First-principles data

We ran HSE03 on a 2D slab of ordered Mg0.5Zn0.5Br2 and found that its calculated band gap is 4.70 eV.
Experimentally, AgBiSe2 (P-3m1) has a band gap of 0.6 eV (at an unstated temperature). When rhombohedral silver bismuth diselenide in R-3m, rhombohedral is calculated with HSE, the calculated band gap is 0.65 eV.
We ran vdW-DF2 on the (100) surface of matlockite-type SrFCl in P4/nmm (10.4 Å film) and found that its calculated band gap is 5.39 eV.
When the (110) surface of zinc-blende GaBi in F-43m (13.4 Å film) is calculated with GGA-PBEsol, the calculated band gap is 0.00 eV.
Experimentally, CaMgSi (Pnma) has a band gap of 0.26 eV (photoemission). We ran GGA-PBEsol on calcium magnesium silicide in Pnma, orthorhombic and found that its calculated band gap is 0.00 eV.
In the lab, bulk TiO2 (rutile, P42/mnm) shows a band gap of 3.0 eV (bulk). We ran HSE on a (110)-oriented surface of rutile titanium(IV) oxide in P42/mnm, tetragonal (9.6 Å thick) and found that its calculated band gap is 2.98 eV.
We ran GGA-PBE on a (101)-cut slab of Mn-Fe compound MnFe (~8 Å thick ({111} of the parent cubic lattice)) (remark: doubtful) and found that its calculated band gap is 0.00 eV.
We ran HSE on potassium lithium arsenide (K2LiAs) in Cmcm, orthorhombic and found that its calculated band gap is 1.23 eV.
In the lab, GaAs (F-43m) shows a band gap of 1.5 eV (zincblende). We ran HSE06@PBE on cubic gallium monoarsenide and found that its calculated band gap is 0.93 eV.
When InGa2Al2Sb5 in R3m is calculated with r2SCAN0+D4, the calculated band gap is 1.71 eV.
We ran HSE06@PBE on a (010)-oriented surface of Na2LiN3O6 in Imm2, orthorhombic (10.3 Å thick) and found that its calculated band gap is 4.35 eV.
We ran HSE06@PBE on KInTe2 in I4/mcm and found that its calculated band gap is 1.68 eV.
We ran HSE06@PBE on lead magnesium iodide (PbMg2I6) in Cm, monoclinic and found that its calculated band gap is 3.05 eV.
When a (100)-oriented surface of ordered Sc0.5In0.5N in C2/m, monoclinic (20.4 Å thick) is calculated with DFT-LDA, the calculated band gap is 1.62 eV.
In the lab, GaAlO3 (alloy, R-3c) shows a band gap of 6.45 eV (film, XPS energy-loss onset). When a (11-20)-oriented surface of gallium aluminum oxide (GaAlO3) in R3c, rhombohedral (9.8 Å thick) is calculated with HSE06@PBE, the calculated band gap is 3.98 eV.
We ran vdW-DF-cx on a (10-10)-cut slab of Ta-W compound TaW2 (slab thickness ca. 8 Å, Miller indices {211} in the underlying cubic lattice, Re substitution at the outermost W positions) and found that its calculated band gap is 0.00 eV.